Computed values

PET-MAD-S 1.6 (machine-learned potential) run on Fr2PdH6 (Fm-3m), at 1 GPa finished: volume per atom = 21.6 Å3/atom
MACE-MPA-0 (machine-learned potential) run on FeB-type TiSi (Pnma), +0.5% biaxial strain in the (001) plane finished: volume per atom = 14.8 Å3/atom
r²SCAN run on CdZnS2 (P-4m2, No. 115) finished: volume per atom = 22.3 Å3/atom
PBEsol+D3(BJ) run on ZnMgS2 (P3m1, No. 156), under an applied pressure of 2 GPa finished: volume per atom = 19.8 Å3/atom
PBEsol run on Au2GeS3 (Cc, No. 9) finished: volume per atom = 21.6 Å3/atom
PBEsol run on AlInPAs (Cc, No. 9) finished: volume per atom = 23.9 Å3/atom
HSE06+D3(BJ) run on α-As, uniaxial strain ε = -1% along [11-20] finished: volume per atom = 20.1 Å3/atom [experimental value: unstrained As (R-3m): volume = 21.53 Å³/atom (diffraction)]
PBEsol run on WTa4N5 (P-6m2, No. 187) finished: volume per atom = 10.5 Å3/atom
r2SCAN+rVV10 run on Ti4S3Se3Te2 (P3m1, No. 156) finished: volume per atom = 22.7 Å3/atom
r²SCAN run on Sn2SSe3 (C2, No. 5) finished: volume per atom = 31.7 Å3/atom
MACE-MPA-0 (machine-learned potential) run on Co2NbTaSi2 (P-4m2, No. 115), +0.75% isotropic strain within the (001) plane finished: volume per atom = 15.3 Å3/atom
r²SCAN run on AlGa3N4 (P3m1, No. 156), -2.4% isotropic strain within the (0001) plane finished: volume per atom = 10.8 Å3/atom
HISS run on AlIn4Sb5 (R3m, No. 160) finished: volume per atom = 33.2 Å3/atom
r²SCAN run on Al2Ga2B2Sb3P3 (C2, No. 5) finished: volume per atom = 20.9 Å3/atom
MACE-MPA-0 (machine-learned potential) run on Mo2SrGe2C (P4/mmm, No. 123) finished: volume per atom = 17.3 Å3/atom
PET-OMat-S (machine-learned potential) run on V3Ta2TiC3 (P3m1, No. 156) finished: volume per atom = 12.3 Å3/atom